We ran DFT (PBEsol) on B1 scandium nitride ((001) in-plane biaxial strain of +3%) and found that its D_calc is 4.185 g/cc, its average nearest-neighbour interatomic distance is 2.205 Å, its distance from nitrogen to the closest atom in its first coordination shell is 2.205 Å, its maximum distance from N to its first-shell neighbors is 2.303 Å and its out-of-plane strain normal to (001) is -1.402 %. In the lab, unstrained ScN (Fm-3m) shows a density of 4.298 g/cm³ (X-ray).

We ran rev-vdW-DF2 on hydrogen fluoride (HF) (space group Cmc2₁) (remark: doubtful) and found that its average nearest-neighbour interatomic distance is 1.050 Å, its a-axis lattice constant is 5.246 Å, its unit-cell parameter b is 3.419 Å, its cell length c is 3.983 Å and its avg. 1NN shell distance (F site) is 1.050 Å.

When ordered Ga₀.₄Al₀.₆P₀.₆As₀.₄ (space group Cm) (-4.5% biaxial strain in (100), no Poisson relaxation) is calculated with PBE0@PBE, the theoretical lowest direct band-gap energy E_dir is 2.914 eV.

We ran PBE+D3(BJ) on ordered Hf₀.₅Zr₀.₅S₀.₇₅Se₁.₂₅ (space group P3m1) (+3% biaxial strain in (0001), no Poisson relaxation) and found that its average nearest-neighbour interatomic distance is 2.635 Å, its distance from sulfur to the closest atom in its first coordination shell is 2.565 Å and its maximum distance from S to its first-shell neighbors is 2.575 Å.

When Na₄H₃F (space group Pm-3m) (+1% [110] uniaxial strain, lateral dimensions fixed) is calculated with DFT (PBEsol), the strain energy is 0.197 meV per atom and the axial stress under uniaxial loading (tensile positive) is 0.573 GPa.

When CsCl-type LiAg is calculated with DFT (PBEsol), the D_calc is 6.397 g/cc, the average nearest-neighbour interatomic distance is 2.685 Å, the a-axis lattice constant is 3.100 Å and the Ag-site bond length averaged over the 8 nearest neighbours is 2.685 Å. In the lab, LiAg (Pm-3m) shows a density of 5.99 g/cm³ (CsCl type) and a = 3.174 Å (cubic).

When lithium hydride (LiH) (space group Fm-3m) is calculated with PET-OMAD-S (machine-learned potential), the volume is 7.8 Å³/atom. In experiments on it, the volume is 8.16 Å³/atom (diffraction).

We ran MACE-MPA-0 (machine-learned potential) on Co₃NiGe₂ (space group Pm) and found that its volume is 11.6 Å³/atom.

When RbFe2S3 (space group Cmcm) is calculated with DFT (r2SCAN), the total magnetic moment per atom is 0.83 μB per atom.

We ran SCAN on hafnium silicate (HfSiO₄) (space group P2₁/c) (same cell size and shape as GeSiO₄) and found that its theoretical energy band gap is 4.19 eV. As measured, unstrained HfSiO4 (amorphous) has a band gap of 6.0 eV.

We ran DFT (PBEsol) on BiAl₃O₆ (space group Cm) (remark: doubtful) and found that its conduction-band effective mass is 0.95 m0.

When NaSbTe₂ (space group R-3m) (+2.4% [0001] uniaxial strain) is calculated with GLLB-SC (remark: doubtful), the harmonic mean of the directional hole effective masses is 0.675 m0.

When HfZrTiN3 (space group P-3m1) (P-3m1 order with 0% unlike pairs) is calculated with DFT (PBE), the theoretical energy band gap is 0.00 eV.

We ran PBE+U on layered perovskite K₂MgF₄ and found that its theoretical energy band gap is 6.43 eV.

We ran DFT (PBE) on rutile-type iron(II) fluoride and found that its lowest optical-branch frequency at the BZ center (negative for an imaginary mode) is 83.95 cm⁻¹.

We ran DFT (PBE) on Ba2Co2Pd3Al4 (space group Cmce) and found that its a-axis lattice constant is 10.38 Å, its unit-cell parameter b is 14.30 Å and its cell length c is 5.911 Å.

We ran DFT (PBEsol) on wurtzite Si₀.₅Ge₀.₅ (space group P6₃mc) (-3.6% [0001] uniaxial strain, lateral dimensions fixed) (remark: doubtful: the gap is so narrow that the bands may be crossed or inverted) and found that its theoretical lowest direct band-gap energy E_dir is 0.022 eV.

When ordered Ga₀.₈Al₀.₂P₀.₂As₀.₈ (space group R3m) ((0001) in-plane biaxial strain of +1%) is calculated with DFT (PBEsol), the volume is 22.5 Å³/atom.

We ran r2SCAN+SOC on MgHf (space group R-3m) and found that its electronic density of states near the Fermi level (within about 0.2 eV) is 0.580 states/eV per atom and its average electron speed at the Fermi level is 3.840 10⁵ m/s.

We ran PET-OMat-S (machine-learned potential) on WSnC₂ (space group P3m1) and found that its volume is 15.0 Å³/atom.

When TiNbAl₂ (space group P4/mmm) is calculated with BLYP (remark: doubtful), the average electron speed at the Fermi level is 3.579 10⁵ m/s.

We ran DFT (PBE) on a sheet of ZrSnO4 and found that its CBM depth below vacuum is 5.32 eV.

When ZrMoP (space group P-62m) is calculated with MACE-MPA-0 (machine-learned potential), the volume is 15.9 Å³/atom.

When sodium tungstate (Na₂WO₄) (space group Fd-3m) (-4.5% [111] uniaxial strain, lateral dimensions fixed) is calculated with DFT (r2SCAN) (remark: doubtful), the conduction-band effective mass is 5.07 m0.

When Al₂NP (space group P3m1) ((0001) in-plane biaxial strain of +1%) is calculated with RPBE+D3 (remark: without LO-TO splitting), the ω_max(Γ) is 640 cm⁻¹.

When In₅AlP₂As₄ (space group Pm) ((001) in-plane biaxial strain of -0.8%) is calculated with DFT (PBE), the volume is 27.1 Å³/atom.

When GeSi7C8 (space group P3m1) is calculated with GFN1-xTB (tight binding), the harmonic mean of the directional hole effective masses is 0.996 m0.

We ran rev-vdW-DF2 on NbW₂MoSe₈ (space group Pmm2) (-1% [001] uniaxial strain) and found that its maximum distance from Se to its first-shell neighbors is 2.590 Å and its average strain perpendicular to the loading direction is 0.199 %.

We ran DFT (PBE) on B2NAs (space group Cm) and found that its theoretical energy band gap is 0.00 eV.

We ran DFT (PBE) on Fe₅Co₂ (space group Fmmm) and found that its total magnetic moment per atom is 2.27 μB per atom.

We ran DFT (PBEsol) on gallium arsenide (GaAs) (space group P6₃/mmc) (at p = 12 GPa) and found that its a-axis lattice constant is 3.545 Å, its cell length c is 6.189 Å, its D_calc is 7.131 g/cc, its average nearest-neighbour interatomic distance is 2.566 Å, its distance from arsenic to the closest atom in its first coordination shell is 2.566 Å and its maximum distance from As to its first-shell neighbors is 2.566 Å. In the lab, GaAs (zincblende, F-43m) at ambient pressure shows a density of 5.32 g/cm³ (300 K).

When Ti2MoN3 (space group Immm) is calculated with DFT (PBEsol), the a-axis lattice constant is 2.961 Å, the unit-cell parameter b is 4.230 Å, the cell length c is 9.077 Å, the D_calc is 6.826 g/cc and the average nearest-neighbour interatomic distance is 2.090 Å.